| formula | symmetry | case | observed | functional | remark | result |
|---|---|---|---|---|---|---|
| AlGaCu | P4/nmm, #129 | - | - | PET-OMat-S (machine-learned potential) | - | elastic constant C44 35.11 GPa; Poisson's ratio (Hill average) 0.334; longitudinal speed of sound in a polycrystal 4.817 km/s; transverse speed of sound in a polycrystal 2.407 km/s; elastic Debye temperature 317.6 K |
| Ca<sub>2</sub>AsI | P3m1, #156 | - | - | r2SCAN | - | lattice constant a 4.451 Å; lattice constant c 8.055 Å |
| NbTiGe | P4/nmm, #129 | - | - | r2SCAN | - | formation energy -0.56 eV per atom |
| Al<sub>6</sub>PtBa | P4/mmm, #123 | Vac<sub>Al</sub><sup>×</sup> center (9-fold site), 32-atom supercell, elemental reference states | - | HSE06 | doubtful: it includes the strain energy of another functional's geometry | formation energy 2.23 eV |
| Ni<sub>2</sub>PtRu | I-4m2, #119 | (100) surface, film 3.6 angstroms in thickness | - | r2SCAN | - | density of states within about 0.2 eV of the Fermi level 0.957 states/eV per atom; spin polarisation near the Fermi level -45.90 %; largest spin moment on one atom 1.915 μB |
| InNaCs<sub>2</sub>H<sub>6</sub> | Fm-3m, #225 | Vac<sub>Cs</sub><sup>×</sup> center, 40-atom supercell | - | PBEsol | - | mean outward shift of the defect site's first shell of neighbours 0.079 Å; largest shift of a host atom 0.143 Å |
| SnNb<sub>5</sub>Ge<sub>2</sub> | Fmmm, #69 | Sn<sub>i</sub><sup>×</sup> center, 32-atom supercell | - | r2SCAN | - | density of states within about 0.4 eV of the Fermi level 0.482 states/eV per atom |
| HgO | P3<sub>2</sub>21, #154 | Ta<sub>Hg</sub> center, 8.33% Ta substitution | undoped HgO (Pnma): band gap 1.9 eV (powder) | HSE06 | - | calculated widest gap near the Fermi level 1.509 eV; calculated gap between filled and empty levels 0.000 eV |
| Au<sub>2</sub>InSb | P-6m2, #187 | (11-20) surface, film 6.5 angstroms in thickness | - | r2SCAN | doubtful | density of states within about 0.2 eV of the Fermi level 0.499 states/eV per atom |
| AlTl<sub>2</sub>NaF<sub>6</sub> | Fm-3m, #225 | (110) surface, film 5.9 angstroms in thickness | - | HSEsol+SOC | - | ionization energy 7.78 eV |
| MgV2O6 | C2/c | (001) surface, 8.1 Å film | - | SevenNet-l3i5 (machine-learned potential) | - | surface energy 0.69 J/m² |
| CuY<sub>2</sub>Se | Cmcm, #63 | (100) surface, film 11.6 angstroms in thickness | - | HSE06 | - | density of states within about 0.2 eV of the Fermi level 0.551 states/eV per atom |
| V4Co5Sb5 | I-4 | neutral Co vacancy (7-fold site), 28-atom cell | - | SOGGA11 | doubtful | calculated widest gap near the Fermi level 0.414 eV |
| LaPd2Al4Si | P4/nmm | Sn substituting for Si, 1 in 4 | - | PBEsol | - | substitution energy 0.51 eV |
| CsBrClF | P63mc | - | - | WC | - | calculated band gap 2.81 eV |
| Nb3Mo | Fm-3m | V substituting for Mo, 1 in 8 | - | LDA | - | density of states within about 0.4 eV of the Fermi level 1.165 states/eV per atom |
| CoY<sub>7</sub>I<sub>12</sub> | R-3, #148 | Vac<sub>I</sub><sup>×</sup> center (site 1 of 2), 40-atom supercell | - | HSE06 | - | net spin moment of the cell 1 μB |
| Sn<sub>2</sub>Au<sub>2</sub>CaSr | P-3m1, #164 | (11-20) surface, film 9.6 angstroms in thickness | - | HSE12s | - | density of states within about 0.2 eV of the Fermi level 0.307 states/eV per atom |
| GeO<sub>2</sub> | Ama2, #40 | Bi<sub>Ge</sub> center, site fraction 1/12 | - | LDA | - | net spin moment of the cell 1 μB; largest spin moment on one atom 0.270 μB |
| KRb3Sn2Zn2 | Pm, No. 6 | - | - | HSE06 | - | calculated band gap 0.73 eV |
| AcOH | F-43m, #216 | (110) surface, film 6.2 angstroms in thickness | - | TM | - | ionization energy 4.01 eV |
| Mo<sub>8</sub>Ta | I4/mmm, #139 | (100) surface, film 9.4 angstroms in thickness | - | r2SCAN | - | calculated band gap 0.00 eV |
| Cr<sub>9</sub>Mo<sub>4</sub> | R-3m, #166 | - | - | optB88-vdW | doubtful: it includes the strain energy of another functional's geometry | formation energy 0.11 eV per atom |
| InRu<sub>4</sub>Sc<sub>3</sub> | C2/m, #12 | - | - | HSE06 | - | volume 16.2 Å³ per atom |